At the DFT-PBE level, hcp hafnium (space group P6<sub>3</sub>/mmc) shows an elastic stiffness constant C<sub>33</sub> of 195.1 GPa, an elastic stiffness constant C<sub>44</sub> of 53.68 GPa, a Voigt-Reuss-Hill Poisson ratio ν<sub>VRH</sub> of 0.283, an isotropic aggregate V<sub>P</sub> of 3.710 km/s, an isotropic aggregate V<sub>S</sub> of 2.042 km/s and a Debye temperature (elastic) of 240.3 K. As measured, it has a C33 of 196.9 GPa (hcp, single crystal, 298 K, contains 4.1 mass% Zr), a C44 of 55.7 GPa (hexagonal, single crystal, 293 K), a Poisson's ratio of 0.26 (293 K), a longitudinal speed of sound of 3671 m/s, a transverse speed of sound of 2000 m/s (hcp) and a Debye temperature of 252 K (99.96% purity). According to DFT (LDA), PbSnCl<sub>4</sub> (space group R-3m) has an elastic stiffness constant C<sub>33</sub> of 22.14 GPa, an elastic stiffness constant C<sub>44</sub> of 14.58 GPa and a Voigt-Reuss-Hill Poisson ratio ν<sub>VRH</sub> of 0.342. According to DFT-PBE, SiGe (space group P-6m2) has an elastic stiffness constant C<sub>33</sub> of 177.5 GPa and an elastic stiffness constant C<sub>44</sub> of 43.55 GPa. According to GFN1-xTB (tight binding), Cu<sub>2</sub>HgBr<sub>4</sub> (space group I-42m) has an elastic stiffness constant C<sub>33</sub> of 24.40 GPa, an elastic stiffness constant C<sub>44</sub> of 9.66 GPa, a Voigt-Reuss-Hill Poisson ratio ν<sub>VRH</sub> of 0.289, an isotropic aggregate V<sub>P</sub> of 2.153 km/s, an isotropic aggregate V<sub>S</sub> of 1.172 km/s and a Debye temperature (elastic) of 127.7 K. At the PBE+D3(BJ) level, Mg<sub>2</sub>PCl (space group R3m) shows an elastic stiffness constant C<sub>33</sub> of 33.51 GPa, an elastic stiffness constant C<sub>44</sub> of 11.32 GPa and a Voigt-Reuss-Hill Poisson ratio ν<sub>VRH</sub> of 0.348. At the DFT-PBE level, CdMgTe<sub>2</sub> (space group P3m1) shows an elastic stiffness constant C<sub>33</sub> of 59.03 GPa, an elastic stiffness constant C<sub>44</sub> of 10.52 GPa, a Voigt-Reuss-Hill Poisson ratio ν<sub>VRH</sub> of 0.340, an isotropic aggregate V<sub>P</sub> of 3.336 km/s, an isotropic aggregate V<sub>S</sub> of 1.644 km/s and a Debye temperature (elastic) of 167.4 K. According to DFT-PBEsol, PbMgS<sub>2</sub> (space group R-3m) has an elastic stiffness constant C<sub>33</sub> of 116.9 GPa, an elastic stiffness constant C<sub>44</sub> of 45.93 GPa, a Voigt-Reuss-Hill Poisson ratio ν<sub>VRH</sub> of 0.277, an isotropic aggregate V<sub>P</sub> of 4.508 km/s, an isotropic aggregate V<sub>S</sub> of 2.504 km/s and a Debye temperature (elastic) of 298.6 K. At the DFT-PBEsol level, TaNbN<sub>2</sub> (space group P-6m2) shows an elastic stiffness constant C<sub>33</sub> of 834.9 GPa, an elastic stiffness constant C<sub>44</sub> of 245.4 GPa, a Voigt-Reuss-Hill Poisson ratio ν<sub>VRH</sub> of 0.219, an isotropic aggregate V<sub>P</sub> of 7.574 km/s, an isotropic aggregate V<sub>S</sub> of 4.542 km/s and a Debye temperature (elastic) of 679.9 K. At the DFT-r2SCAN level, ZrOSe (space group P4/nmm) shows an elastic stiffness constant C<sub>33</sub> of 183.5 GPa, an elastic stiffness constant C<sub>44</sub> of 93.64 GPa, a Voigt-Reuss-Hill Poisson ratio ν<sub>VRH</sub> of 0.274, an isotropic aggregate V<sub>P</sub> of 6.132 km/s, an isotropic aggregate V<sub>S</sub> of 3.422 km/s and a Debye temperature (elastic) of 459.8 K. At the PBE+D3(BJ) level, MoSSe (space group P-3m1) shows an elastic stiffness constant C<sub>33</sub> of 65.80 GPa, an elastic stiffness constant C<sub>44</sub> of 20.99 GPa and a Voigt-Reuss-Hill Poisson ratio ν<sub>VRH</sub> of 0.207. At the DFT-PBEsol level, In2AlN3 (space group P63mc) shows an elastic stiffness constant C<sub>33</sub> of 293.7 GPa and an elastic stiffness constant C<sub>44</sub> of 54.43 GPa. According to DFT-PBE, Sc2GaN3 (space group P-3m1) has an elastic stiffness constant C<sub>33</sub> of 408.3 GPa, an elastic stiffness constant C<sub>44</sub> of 85.89 GPa, a Voigt-Reuss-Hill Poisson ratio ν<sub>VRH</sub> of 0.279, an isotropic aggregate V<sub>P</sub> of 8.141 km/s, an isotropic aggregate V<sub>S</sub> of 4.510 km/s and a Debye temperature (elastic) of 673.7 K. At the AM05 level, MgCd<sub>2</sub>Se<sub>3</sub> (space group P6<sub>3</sub>mc) shows an elastic stiffness constant C<sub>33</sub> of 74.28 GPa, an elastic stiffness constant C<sub>44</sub> of 13.49 GPa, a Voigt-Reuss-Hill Poisson ratio ν<sub>VRH</sub> of 0.357, an isotropic aggregate V<sub>P</sub> of 3.782 km/s, an isotropic aggregate V<sub>S</sub> of 1.783 km/s and a Debye temperature (elastic) of 195.8 K. At the PBEsol+D3(BJ) level, InAlN<sub>2</sub> (space group P3m1) shows an elastic stiffness constant C<sub>33</sub> of 332.4 GPa, an elastic stiffness constant C<sub>44</sub> of 58.79 GPa, a Voigt-Reuss-Hill Poisson ratio ν<sub>VRH</sub> of 0.303, a Vickers hardness (empirical model) of 11.11 GPa, an isotropic aggregate V<sub>P</sub> of 6.880 km/s and an isotropic aggregate V<sub>S</sub> of 3.656 km/s. According to DFT-PBEsol, MgZn<sub>5</sub>Se<sub>3</sub>Te<sub>3</sub> (space group P3m1) (on the lattice of CdZn5Se3Te3) has an elastic stiffness constant C<sub>33</sub> of 102.5 GPa, an elastic stiffness constant C<sub>44</sub> of 15.68 GPa, a Voigt-Reuss-Hill Poisson ratio ν<sub>VRH</sub> of 0.319, an isotropic aggregate V<sub>P</sub> of 3.903 km/s, an isotropic aggregate V<sub>S</sub> of 2.013 km/s and a Debye temperature (elastic) of 226.4 K. At the PBE+D3(BJ) level, WTaS<sub>4</sub> (space group P-3m1) shows an elastic stiffness constant C<sub>33</sub> of 69.44 GPa and an elastic stiffness constant C<sub>44</sub> of 13.17 GPa. According to DFT-PBEsol, Y<sub>2</sub>GaN<sub>3</sub> (space group P-3m1) (at 10 GPa) has an elastic stiffness constant C<sub>33</sub> of 378.5 GPa and an elastic stiffness constant C<sub>44</sub> of 100.3 GPa. At the DFT-PBEsol level, CaMg<sub>2</sub>Sb<sub>2</sub> (space group P-3m1) (on the lattice of CaMg2Bi2) shows an elastic stiffness constant C<sub>33</sub> of 58.29 GPa, an elastic stiffness constant C<sub>44</sub> of 24.40 GPa, a Voigt-Reuss-Hill Poisson ratio ν<sub>VRH</sub> of 0.209, an isotropic aggregate V<sub>P</sub> of 4.192 km/s, an isotropic aggregate V<sub>S</sub> of 2.543 km/s and a Debye temperature (elastic) of 270.8 K. In experiments on unstrained CaMg2Sb2 (P-3m1), the longitudinal speed of sound is 4.33 km/s (polycrystal) and the transverse speed of sound is 2.716 km/s (polycrystal). At the DFT-PBE level, zinc chloride (space group I-42d) shows an elastic stiffness constant C<sub>33</sub> of 17.31 GPa, an elastic stiffness constant C<sub>44</sub> of 8.03 GPa, an isotropic aggregate V<sub>P</sub> of 2.305 km/s, an isotropic aggregate V<sub>S</sub> of 1.384 km/s and a Debye temperature (elastic) of 148.9 K. At the DFT-PBE level, Cd<sub>2</sub>ZnSe<sub>3</sub> (space group P3m1) shows an elastic stiffness constant C<sub>33</sub> of 86.77 GPa, an elastic stiffness constant C<sub>44</sub> of 15.53 GPa, a Voigt-Reuss-Hill Poisson ratio ν<sub>VRH</sub> of 0.336, an isotropic aggregate V<sub>P</sub> of 3.682 km/s, an isotropic aggregate V<sub>S</sub> of 1.830 km/s and a Debye temperature (elastic) of 202.6 K. According to DFT-PBEsol, Ga2AlP2As (space group P3m1) (on the lattice of In2AlP2As) has an elastic stiffness constant C<sub>33</sub> of 97.79 GPa, an elastic stiffness constant C<sub>44</sub> of 36.02 GPa, a Voigt-Reuss-Hill Poisson ratio ν<sub>VRH</sub> of 0.106, an isotropic aggregate V<sub>P</sub> of 5.124 km/s, an isotropic aggregate V<sub>S</sub> of 3.402 km/s and a Debye temperature (elastic) of 381.4 K. According to DFT-PBEsol, CdZnSe<sub>2</sub> (space group R3m) has an elastic stiffness constant C<sub>33</sub> of 102.6 GPa, an elastic stiffness constant C<sub>44</sub> of 17.59 GPa, a Voigt-Reuss-Hill Poisson ratio ν<sub>VRH</sub> of 0.341, an isotropic aggregate V<sub>P</sub> of 3.900 km/s, an isotropic aggregate V<sub>S</sub> of 1.914 km/s and a Debye temperature (elastic) of 218.2 K. According to PBE+D3(BJ), ZrPtS<sub>2</sub>Se<sub>2</sub> (space group P-3m1) has an elastic stiffness constant C<sub>33</sub> of 44.82 GPa and an elastic stiffness constant C<sub>44</sub> of 22.26 GPa. According to DFT-PBE, MgZnO<sub>2</sub> (space group P3m1) has an elastic stiffness constant C<sub>33</sub> of 169.6 GPa, an elastic stiffness constant C<sub>44</sub> of 43.43 GPa, a Voigt-Reuss-Hill Poisson ratio ν<sub>VRH</sub> of 0.336, an isotropic aggregate V<sub>P</sub> of 6.617 km/s, an isotropic aggregate V<sub>S</sub> of 3.285 km/s and a Debye temperature (elastic) of 476.1 K. At the DFT-PBE level, CsAu<sub>3</sub>Se<sub>2</sub> (space group P-3m1) shows an elastic stiffness constant C<sub>33</sub> of 7.37 GPa, an elastic stiffness constant C<sub>44</sub> of 4.69 GPa, a Voigt-Reuss-Hill Poisson ratio ν<sub>VRH</sub> of 0.323, an isotropic aggregate V<sub>P</sub> of 1.235 km/s, an isotropic aggregate V<sub>S</sub> of 0.631 km/s and a Debye temperature (elastic) of 64.61 K. At the DFT-PBEsol level, K<sub>4</sub>PbP<sub>2</sub> (space group R-3m) shows an elastic stiffness constant C<sub>33</sub> of 22.94 GPa, an elastic stiffness constant C<sub>44</sub> of 6.33 GPa, a Voigt-Reuss-Hill Poisson ratio ν<sub>VRH</sub> of 0.297, an isotropic aggregate V<sub>P</sub> of 3.062 km/s, an isotropic aggregate V<sub>S</sub> of 1.644 km/s and a Debye temperature (elastic) of 164.1 K. At the DFT-PBEsol level, TiNbAlC (space group P-6m2) shows an elastic stiffness constant C<sub>33</sub> of 285.2 GPa, an elastic stiffness constant C<sub>44</sub> of 132.3 GPa, a Voigt-Reuss-Hill Poisson ratio ν<sub>VRH</sub> of 0.214, an isotropic aggregate V<sub>P</sub> of 7.814 km/s, an isotropic aggregate V<sub>S</sub> of 4.715 km/s and a Debye temperature (elastic) of 645.3 K. According to DFT-PBE, copper hydride (space group P6<sub>3</sub>mc) has an elastic stiffness constant C<sub>33</sub> of 172.8 GPa, an elastic stiffness constant C<sub>44</sub> of 36.38 GPa, a Voigt-Reuss-Hill Poisson ratio ν<sub>VRH</sub> of 0.361, an isotropic aggregate V<sub>P</sub> of 4.875 km/s, an isotropic aggregate V<sub>S</sub> of 2.271 km/s and a Debye temperature (elastic) of 381.2 K. According to DFT-r2SCAN, trigonal selenium has an elastic stiffness constant C<sub>33</sub> of 82.34 GPa, an elastic stiffness constant C<sub>44</sub> of 15.45 GPa, a Voigt-Reuss-Hill Poisson ratio ν<sub>VRH</sub> of 0.273, an isotropic aggregate V<sub>P</sub> of 2.386 km/s, an isotropic aggregate V<sub>S</sub> of 1.335 km/s and a Debye temperature (elastic) of 144.6 K. Measurements on it find a C33 of 74.1 GPa (hexagonal, single crystal, 300 K), a C44 of 18.3 GPa (single crystal), a Poisson's ratio of 0.27 (trigonal, isotropic value calculated from elastic data), a longitudinal speed of sound of 3350 m/s, or 3.35 km/s (293 K) and a Debye temperature of 151.7 K (hexagonal, calorimetric, low-temperature limit, below 4 K). Measurements on Se (amorphous) find a transverse speed of sound of 0.96 km/s (290 K). According to DFT-r2SCAN, hafnium diboride (space group P6/mmm) (on the lattice of AlB2) has an elastic stiffness constant C<sub>33</sub> of 773.2 GPa, an elastic stiffness constant C<sub>44</sub> of 436.2 GPa, a Voigt-Reuss-Hill Poisson ratio ν<sub>VRH</sub> of 0.181, an isotropic aggregate V<sub>P</sub> of 8.563 km/s, an isotropic aggregate V<sub>S</sub> of 5.346 km/s and a Debye temperature (elastic) of 861.5 K. When unstrained HfB2 (P6/mmm) is measured, the Poisson's ratio is 0.12 (polycrystal) and the Debye temperature is 499 K (calorimetric, low-temperature heat capacity). At the DFT-PBE level, zinc selenide (space group P6<sub>3</sub>mc) (on the lattice of ZnS) shows an elastic stiffness constant C<sub>33</sub> of 171.6 GPa and an elastic stiffness constant C<sub>44</sub> of 18.70 GPa. According to DFT (LDA), h-boron nitride has an elastic stiffness constant C<sub>33</sub> of 29.55 GPa, an elastic stiffness constant C<sub>44</sub> of 4.32 GPa and a Voigt-Reuss-Hill Poisson ratio ν<sub>VRH</sub> of 0.221. In the lab, it shows a C33 of 32.4 GPa (hexagonal), a C44 of 7.7 GPa (hexagonal layered, inelastic x-ray scattering) and a Poisson's ratio of 0.2 (hexagonal (h-BN)).